Calculated properties

Compound, Space group, System, Functional, Remark, Result, experiment
Ca3VO4, Pm-3m, -, DFT-HSE06, -, highest spin magnetic moment among all atomic sites 2.616 μ_B, -
Ta2Ti2CN, Pm, -, MACE-MPA-0 (machine-learned potential), -, shear modulus (VRH average) 90.41 GPa; modulus of elasticity (Hill average) 237.8 GPa; Poisson's ratio (Hill) 0.315; longitudinal sound velocity v_l (polycrystalline) 5.736 km/s; S-wave velocity of the polycrystalline material 2.981 km/s; elastic Debye temperature θ_D 420.7 K, -
K2VTa6O18, C2/m, -, DFT-r2SCAN, -, highest spin magnetic moment among all atomic sites 0.950 μ_B, -
SnPtS4, C2/m, at 3 GPa, PBE+D3(BJ), -, "near-Fermi-level density of states (DOS, window half-width ≈ 0.4 eV) 0.282 states/eV per atom", -
V4AlTe8, F-43m, -, DFT-r2SCAN, doubtful: it includes the strain energy of another functional's geometry, E_form -0.56 eV per atom, -
BaTiS3, P4mm, -, HSE03, -, theoretical minimum vertical band gap 0.822 eV, "BaTiS3 (hexagonal room-temperature phase, P63cm): band gap 0.3 eV (300 K, scanning tunnelling spectroscopy)"
Na2LiInF6, Fm-3m, -, DFT-PBEsol, -, length of lattice vector a 8.046 Å; calculated density 3.593 g/cm³; nearest-neighbor distance averaged over all atoms 2.149 Å, -
PbHgSe2, -, two-dimensional crystal, WC, -, orientationally averaged effective hole mass (harmonic average) 0.078 mₑ, -
Hf2GeSiO8, P3m1, -, DFT-PBE, doubtful: it includes the strain energy of another functional's geometry, E_form -2.63 eV per atom, -
Ti5SiN8, F-43m, -2% biaxial strain in the (001) plane, DFT-PBE, -, orientationally averaged effective hole mass (harmonic average) 0.592 mₑ; E_strain 10.86 meV/atom; average in-plane stress (tensile positive) -8.344 GPa, -
fcc Zr, -, -, AM05, doubtful: it includes the strain energy of another functional's geometry, energy relative to bcc -24.57 meV/atom, -
PdPt3, R-3m, -, SCAN, -, "near-Fermi-level density of states (DOS, window half-width ≈ 0.2 eV) 1.642 states/eV per atom; Fermi-surface average of v_F 3.958 10⁵ m/s", -
WMoS2Se2, P-6m2, +1.2% biaxial strain in the (0001) plane, rev-vdW-DF2, -, E_strain 4.398 meV/atom; average in-plane stress (tensile positive) 2.937 GPa, -
WTaGe2Si2, P4mm, -, SCAN, -, V/N 14.6 Å³/atom, -
Bi2S3, -, "two-dimensional crystal, +6% uniaxial strain along a shortest lattice vector", DFT (LDA), -, E_strain 20.89 meV/atom; uniaxial stress as force per unit width (positive for tension) 4.000 N/m, -
ordered Mg0.5Hg0.5Se, Pm, +1% biaxial strain in the (001) plane, DFT-PBEsol, -, maximum distance from Mg to its first-shell neighbors 2.592 Å; ε_zz (z normal to the (001) plane) -0.983 %, -
perovskite MgCNi3, -, -, revTPSS, -, E_form -0.12 eV per atom, -
La3Mn3Al2C2, P-4m2, at 8 GPa, DFT (LDA), -, theoretical electronic band gap 0.00 eV, -
Au2WS4, P-42m, -3% uniaxial strain along [110], PBE+D3(BJ), -, length of lattice vector a 5.683 Å; unit-cell edge length c 5.167 Å; calculated density 7.033 g/cm³; nearest-neighbor distance averaged over all atoms 2.326 Å; minimum first-shell distance around W 2.271 Å; maximum distance from W to its first-shell neighbors 2.271 Å, -
Ruddlesden-Popper Ba2ZrS4, -, "+1% biaxial strain in the (001) plane, other dimensions held", DFT (LDA), -, theoretical minimum vertical band gap 0.495 eV, -
ordered GeS0.25Se0.75, P-1, -, DFT-PBE, doubtful: it includes the strain energy of another functional's geometry, E_form -0.24 eV per atom, -
Mg3Cd4HgSe8, Pm, +1% biaxial strain in the (010) plane, DFT (LDA), -, length of lattice vector a 7.358 Å; lattice constant b 4.183 Å; unit-cell edge length c 13.88 Å; calculated density 5.268 g/cm³; nearest-neighbor distance averaged over all atoms 2.573 Å; minimum first-shell distance around Se 2.551 Å, -
Co5Ni, P2/m, +0.75% biaxial strain in the (001) plane, DFT-PBEsol, -, "near-Fermi-level density of states (DOS, window half-width ≈ 0.2 eV) 1.108 states/eV per atom; electron spin polarization in an energy window around E_F -72.92 %; highest spin magnetic moment among all atomic sites 1.662 μ_B; E_strain 1.747 meV/atom; average in-plane stress (tensile positive) 3.756 GPa", -
Ti3Nb2Ru5, P2/m, +1.6% uniaxial strain along [100], DFT-PBEsol, -, V/N 14.7 Å³/atom, -